First-principles data

compound  symmetry  experiment  method  result
monoclinic Hf$_{3}$Ni$_{2}$IrH$_{3}$  C2/c  -  r2SCAN  ρ 13.41 g/cm^3; crystal binding energy relative to isolated atoms 5.27 eV/atom; density of states at the Fermi energy 0.233 per eV per atom
monoclinic Cs$_{3}$Rb$_{3}$Au$_{2}$(N$_{3}$)$_{4}$  C2/m  -  DD-r2SCANH with spin-orbit coupling  excess of the smallest direct bandgap over the fundamental bandgap at the DD-r2SCANH level 0.97 eV
rhombohedral Ba$_{3}$Os$_{2}$Tc$_{2}$O$_{12}$  R-3m  -  r2SCAN  ρ 7.85 g/cm^3; decomposition energy ΔE$_{d}$ (compound minus competing phases) 67 meV per atom; crystal binding energy relative to isolated atoms 5.64 eV/atom
monoclinic CrV$_{2}$O$_{7}$  C2  -  r2SCAN  heat of formation -2.3 eV/atom
tetragonal MgGa$_{2}$Te$_{4}$  I-4  -  r2SCAN  total magnetic moment per atom 0.0 Bohr magnetons per atom
trigonal RbAu$_{3}$Se$_{2}$  P-3m1  -  r2SCANh  calculated VBM–CBM gap 2.4 eV
monoclinic Ba$_{2}$PrNbO$_{6}$  P2$_{1}$/c  Ba2PrNbO6 (Fm-3m): density 6.462 g/cm³  r2SCAN  ρ 6.25 g/cm^3; decomposition energy ΔE$_{d}$ (compound minus competing phases) -20 meV per atom
rhombohedral KTaI$_{3}$Cl$_{3}$  R3m  -  HSE06  calculated VBM–CBM gap 1.9 eV
NaCuF3  C2/c  -  r2SCAN  total magnetic moment per atom 0.0 Bohr magnetons per atom
orthorhombic K$_{2}$AgVSe$_{4}$  Fddd  volume 28.67 Å³/atom (diffraction)  PBE  average volume per atom 30 A^3/atom
CuCoO$_{2}$ delafossite  -  -  r2SCAN  shear modulus 78 GPa; E-modulus 207 GPa
monoclinic TiTa$_{2}$O$_{7}$  C2/c  -  PBE  ρ 7.35 g/cm^3; decomposition energy ΔE$_{d}$ (compound minus competing phases) 33 meV per atom; crystal binding energy relative to isolated atoms 7.21 eV/atom
hexagonal LaCo$_{3}$Ga$_{2}$  P6/mmm  -  r2SCAN  largest local moment 1.44 μB; net magnetization 0.00 T; absolute spin polarisation at the Fermi level 0.0 %; energy advantage of parallel spin alignment over the best alternative arrangement -23.1 meV per magnetic atom
cubic Li$_{2}$LaGe  Fm-3m  -  r2SCAN  total magnetic moment per atom 0.0 Bohr magnetons per atom
FeOCl-type ZrNI  -  density 5.31 g/cm³ (FeOCl type, X-ray density, X-ray powder diffraction)  r2SCAN+D4  ρ 5.22 g/cm^3
antiperovskite Fe$_{3}$RhN  -  saturation moment per atom 1.66 μB (powder, saturation magnetisation)  r2SCAN+rVV10  largest local moment 2.73 μB; net magnetization 1.99 T; absolute spin polarisation at the Fermi level 77 %; energy advantage of parallel spin alignment over the best alternative arrangement 120 meV per magnetic atom